First-principles data

La-Ag compound La₅Ag [P4/mmm] | HSE12s (remark: without LO-TO splitting) | highest Γ-point phonon frequency 89 1/cm
ceria (CeO₂) [Fm3̄m] | PBEsol (remark: without LO-TO splitting) | highest Γ-point phonon frequency 435 1/cm; vs experimental value: highest zone-centre phonon = 465 cm⁻¹ (fluorite)